ThNI, bromine dopant on an iodine site in a sheet, x_Br = 12.5%; HSE; height between the outermost atoms: 6.298 Å; mean distance from the doped site to its 13 nearest neighbours: 3.686 Å; change in area per atom: -0.463 %
(010) La₅AuSn₂ surface in Pbam, thickness t = 12.8 Å; HSE; calculated band gap: 0.00 eV
TaNbRh6 in P4/mmm; MACE-MPA-0 (machine-learned potential); volume: 14.9 Å³ per atom
In4Bi2SeS7 in Cm; LDA (remark: doubtful: it includes the strain energy of another functional's geometry); formation energy: -0.54 eV per atom
Sc₂Ti₂N₃ in P1̄, sulfur dopant on a nitrogen site (next to 3 Sc and 3 Ti), 1 in every 15 substituted; r²SCAN; lattice constant a: 3.159 Å; lattice constant b: 5.337 Å; lattice constant c: 5.541 Å; mean distance from the doped site to its 6 nearest neighbours: 2.337 Å; change in volume per atom: 2.834 %
La₂GaAl₇ in P4̄m2, neutral aluminum vacancy (site 2 of 5), relative to the pure elements, supercell of 30 atoms; GGA-PBEsol; formation energy: 0.57 eV
MgZnFe₂Pd₁₂ in I4/mmm; SevenNet-l3i5 (machine-learned potential); volume: 15.0 Å³ per atom
TiTe₂ in P6₃mc; PBEsol+DMFT; calculated band gap: 0.00 eV [measured: TiTe2 (P-3m1): band gap = 0 eV (metallic, no gap)]
Nb₄TaIr₁₁ in Ama2, far configuration; GGA-PBEsol; density of states within about 0.4 eV of the Fermi level: 0.507 states/eV per atom; interaction energy of the pair (negative for attraction): 0.027 eV
TiAlN2 in R-3m, (11-20) surface, 4.3 Å film; GGA-PBEsol; calculated band gap: 0.00 eV
(010) NaMoO₃F surface in P2₁/m, thickness t = 3.7 Å; MS2; calculated band gap: 4.01 eV
Au₅Cu, (010) thin film, t_film ≈ 8 Å, surface ∥ parent {11-20}_hex, Li replacing the outermost Au; r²SCAN; density of states within about 0.2 eV of the Fermi level: 0.334 states/eV per atom
In₅Al₃As₈ in R3m, sulfur dopant on an arsenic site (site 3 of 8), 1 in every 24 substituted; SevenNet-0 (machine-learned potential); substitution energy: -0.22 eV
Zr₂Ti₆Si₇Ge in Cm, neutral zirconium vacancy, supercell of 32 atoms; GGA-PBEsol; density of states within about 0.4 eV of the Fermi level: 0.484 states/eV per atom
eta-Ti₄Cu₂O, boron dopant on an oxygen site, 1 in every 4 substituted; MACE-MPA-0 (machine-learned potential); substitution energy: 4.68 eV
Mn4Co3Ni in P4/mmm, neutral Ni-on-Mn antisite (next to 4 Co and 4 Ni), 32-atom cell, from the pure elements; MACE-MPA-0 (machine-learned potential); formation energy: 0.63 eV